tetragonal ordered Sn0.25Ge0.625Si0.125 (I-42m), -1% biaxial strain in the (001) plane by PET-OMAD-S (machine-learned potential) => average volume per atom 24.9 Å3/atom
hexagonal Mo3 S8 Zr1 (P-6m2) by rev-vdW-DF2 => average volume per atom 18.9 Å3/atom
β-Ag2Te (P21/c), -1.5% biaxial strain in the (010) plane by DFT (PBEsol) => average volume per atom 21.6 Å3/atom; vs measured: unstrained Ag2Te (P21/c): volume 22.58 Å³/atom (295 K, diffraction)
tetragonal Pb4 Se5 Sn1 (I4/mmm) by DFT (PBEsol) => average volume per atom 27.9 Å3/atom
tetragonal Ir1 La1 Si3 (I4mm), -2.25% biaxial strain in the (110) plane by AM05 => average volume per atom 17.2 Å3/atom; vs measured: unstrained Ir1 La1 Si3 (I4mm): volume 18.04 Å³/atom (diffraction)
HgZn3S4 (P3m1), +1.5% biaxial strain in the (0001) plane by Stillinger-Weber (force field) => average volume per atom 21.4 Å3/atom
L12 AuAg3 by DFT (PBE) => average volume per atom 17.9 Å3/atom
trigonal Al5 Cu1 (P-3m1), -3% uniaxial strain along [0001] by EAM (force field) => average volume per atom 15.8 Å3/atom
Sr2SnZrS2O4 (I4/m) by MACE-MPA-0 (machine-learned potential) => average volume per atom 17.1 Å3/atom
brownmillerite Sr2In2O5 (Ima2), +0.8% uniaxial strain along [100] by DFT (PBE) => average volume per atom 16.4 Å3/atom; vs measured: unstrained Sr2In2O5 (Ima2): volume 15.46 Å³/atom (diffraction)
trigonal Sn1 Te4 Ti1 (P-3m1), at 1.5 GPa by r2SCAN+rVV10 => average volume per atom 28.9 Å3/atom
rhombohedral C2 Ca1 K2 O6 (R-3m), -1% biaxial strain in the (10-10) plane by DFT (PBEsol) => average volume per atom 13.5 Å3/atom; vs measured: unstrained C2 Ca1 K2 O6 (R-3m): volume 13.83 Å³/atom (diffraction)
ScAl3O6 (R-3) by SevenNet-0 (machine-learned potential) => average volume per atom 9.5 Å3/atom
hexagonal Co6 Ge3 Mg1 Si3 (P-6m2), at 3 GPa by MACE-MPA-0 (machine-learned potential) => average volume per atom 12.4 Å3/atom
CdHgZn2Se4 (P3m1), P3m1 order with 20% unlike pairs by PET-OMAD-S (machine-learned potential) => average volume per atom 25.3 Å3/atom
trigonal Ga5 In1 Sb6 (P3m1) by r2SCAN meta-GGA => average volume per atom 29.9 Å3/atom
tetragonal Ba1 Cu2 O2 (I4_1/amd), -1.5% biaxial strain in the (100) plane by r2SCAN meta-GGA => average volume per atom 16.2 Å3/atom; vs measured: unstrained Ba1 Cu2 O2 (I41/amd): volume 16.48 Å³/atom (diffraction)
trigonal Nb1 O6 Ti1 Zr1 (P3m1) by SevenNet-0 (machine-learned potential) => average volume per atom 10.5 Å3/atom
B3 AgCl, +2% uniaxial strain along [110] by GFN1-xTB (tight binding) => average volume per atom 27.7 Å3/atom; vs measured: unstrained AgCl (Fm-3m): volume 21.33 Å³/atom (diffraction)
trigonal B1 Hf1 W1 (P3m1) by r2SCAN meta-GGA => average volume per atom 14.7 Å3/atom
trigonal As1 Ga1 In2 Sb2 (P3m1) by DFT (PBEsol) => average volume per atom 30.5 Å3/atom
rhombohedral Cu1 Ga1 S2 (R-3m), +3% biaxial strain in the (0001) plane by DFT-LDA => average volume per atom 15.5 Å3/atom; vs measured: unstrained Cu1 Ga1 S2 (I-42d): volume 18.72 Å³/atom (diffraction)
NaLiAsPN4 (I-4), -1.5% uniaxial strain along [001] by PET-OMAD-S (machine-learned potential) => average volume per atom 11.0 Å3/atom
tetragonal Cu2 Ni1 (I4/mmm), +1.6% biaxial strain in the (001) plane by rev-vdW-DF2 => average volume per atom 11.5 Å3/atom